{"compound": "monoclinic ordered In0.125Ga0.125Al0.75N", "space_group": "Pm", "method": "DFT (LDA)", "remark": "doubtful: it includes the strain energy of another functional's geometry", "enthalpy of formation [eV atom⁻¹]": -1.4}
{"compound": "B1 lithium chloride", "system": "ε_biax = +2% in the (001) plane, all other strains zero", "method": "PBE+D3(BJ)", "E(ε) − E(0) [meV per atom]": 2.281, "mean biaxial stress (tension positive) [GPa]": 1.669}
{"compound": "monoclinic LaBa2TaO6", "space_group": "C2/m", "system": "constrained to the LaPb2TaO6 lattice", "method": "HSE06@PBE", "computed VBM–CBM gap [eV]": 5.2}
{"compound": "tetragonal yttrium niobate", "space_group": "I-4m2", "experiment": "YNbO4 (monoclinic fergusonite, C2/c): band gap 4.56 eV (powder, 300 K, diffuse reflectance)", "method": "HSE06@PBE", "computed VBM–CBM gap [eV]": 3.8}
{"compound": "orthorhombic Na2Co2Ge2O7", "space_group": "Ama2", "method": "PBE+U", "V/N [A^3/atom]": 14}
{"compound": "tetragonal CuIn", "space_group": "P4/mmm", "system": "initialized in the P4/mmm phase", "method": "DFT-r2SCAN", "V/N [A^3/atom]": 17}
{"compound": "cubic ordered Na0.5K1.5S", "space_group": "Fd-3m", "method": "MACE-MPA-0 (machine-learned potential)", "elastic stiffness constant C11 [GPa]": -11.56, "elastic stiffness constant C12 [GPa]": 24.47, "elastic stiffness constant C44 [GPa]": 9.84}
{"compound": "ZrMo5N6", "space_group": "C2/m", "system": "+3% biaxial strain in the (010) plane, other dimensions held", "method": "DFT-PBEsol", "average nearest-neighbor distance [Å]": 2.186, "min. Zr–1NN distance [Å]": 2.281, "longest Zr bond length in the first coordination shell [Å]": 2.295}
{"compound": "CuAu-type In0.5Ga0.5P", "method": "SevenNet-0 (machine-learned potential)", "V/N [A^3/atom]": 23}
{"compound": "monoclinic BiSbTe3", "space_group": "Cm", "system": "Cm site ordering, fraction of unlike pairs = 56%", "method": "LAK", "remark": "doubtful: it includes the strain energy of another functional's geometry", "E − E(Cm order, 41% unlike pairs) [meV per atom]": 0.550}
{"compound": "orthorhombic zirconium monosilicide", "space_group": "Cmmm", "experiment": "ZrSi (FeB type, Pnma): formation enthalpy -37 kcal/mol (298 K)", "method": "DFT (LDA)", "enthalpy of formation [eV atom⁻¹]": -0.6}
{"compound": "La2Pd3IrSn4", "space_group": "P4mm", "method": "AM05", "remark": "doubtful: it includes the strain energy of another functional's geometry", "enthalpy of formation [eV atom⁻¹]": -0.8}
{"compound": "cubic Na2Cd3Te4", "space_group": "P-43m", "method": "MS2", "remark": "doubtful: it includes the strain energy of another functional's geometry", "enthalpy of formation [eV atom⁻¹]": -0.5}
{"compound": "trigonal ordered CuIn0.5Al0.5O2", "space_group": "P-3m1", "method": "HSEsol", "computed VBM–CBM gap [eV]": 2.0}
{"compound": "tetragonal KCuH3", "space_group": "I4/mcm", "system": "(001) plane strained biaxially by +3%", "method": "DFT-PBE", "E(ε) − E(0) [meV per atom]": 2.531, "mean biaxial stress (tension positive) [GPa]": 1.260}
{"compound": "AgRu3", "space_group": "Pm-3m", "method": "PET-OMat-S (machine-learned potential)", "lowest zone-centre optic mode frequency (negative when imaginary) [cm-1]": 62.57}
{"compound": "trigonal ordered W0.5Mo0.5N", "space_group": "P3m1", "system": "(11-20) plane strained biaxially by +1.5%", "method": "DFT-PBE", "out-of-plane strain normal to (11-20) [%]": -1.905}
{"compound": "monoclinic K4CuAgP2", "space_group": "C2/m", "system": "(100) plane strained biaxially by +1.5%", "method": "SevenNet-l3i5 (machine-learned potential)", "E(ε) − E(0) [meV per atom]": 1.234, "mean biaxial stress (tension positive) [GPa]": 0.453}
{"compound": "tetragonal Cd2ZnTe3", "space_group": "I-4m2", "system": "ε_biax = -3% in the (001) plane, all other strains zero", "method": "DFT-PBE", "average nearest-neighbor distance [Å]": 2.716, "min. Zn–1NN distance [Å]": 2.645, "longest Zn bond length in the first coordination shell [Å]": 2.645}
{"compound": "cubic Li3SrGaTe4", "space_group": "P-43m", "method": "DFT-PBE", "remark": "without LO-TO splitting", "highest optical phonon frequency at Γ [cm-1]": 357}
{"compound": "indium(III) arsenide", "system": "(001) plane strained biaxially by -2.4%", "method": "PET-OMAD-S+D3(BJ) (machine-learned potential)", "lowest zone-centre optic mode frequency (negative when imaginary) [cm-1]": 222.2}
{"compound": "monoclinic ordered Ga1.5Al0.5O3", "space_group": "Cm", "system": "+1.5% uniaxial strain parallel to [001]", "method": "DFT-PBE", "hole conductivity effective mass (directional harmonic mean) [m0]": 3.402, "E(ε) − E(0) [meV per atom]": 1.594, "uniaxial stress (tension positive) [GPa]": 3.370}
{"compound": "tetragonal ordered Hf0.5Zr0.5N", "space_group": "P4/nmm", "system": "strained +3.6% in shear between [100] and [001]", "method": "DFT (LDA)", "density of states within about 0.2 eV of the Fermi energy [states/eV per atom]": 0.299}
{"compound": "tetragonal ordered Sn0.25Ge0.75", "space_group": "P-4m2", "system": "(110) plane strained biaxially by -1%", "method": "DFT-PBE", "density of states within about 0.2 eV of the Fermi energy [states/eV per atom]": 0.059, "E(ε) − E(0) [meV per atom]": 1.529, "mean biaxial stress (tension positive) [GPa]": -0.932}